{"formula": "Ti3Pt2CuAl6", "sg": "Imm2", "xc": "LDA", "formation energy [eV/atom]": -0.63}
{"formula": "rutile IrO2", "xc": "PET-OMat-S (machine-learned potential)", "volume [Å³/atom]": 11.0, "experimental value": "volume = 10.68 Å³/atom (diffraction)"}